Computed values

Ti5Ga4 (P63/mcm) was studied in r²SCAN, where its volume equals 16.0 Å^3/atom. When it is measured, the volume is 16.21 Å³/atom (diffraction). BiTaS$_3$ (Pma2) was studied in r²SCAN+rVV10, where its calculated energy band gap equals 0.00 eV. BaZn$_2$N$_2$ (I4/mmm) was studied in r²SCAN+rVV10, where its calculated density equals 6.82 g/cm^3 and its energy of cohesion equals 3.43 eV per atom. Pb2PtI6 (P-1) was studied in r²SCAN+rVV10, where its volume equals 38.5 Å^3/atom.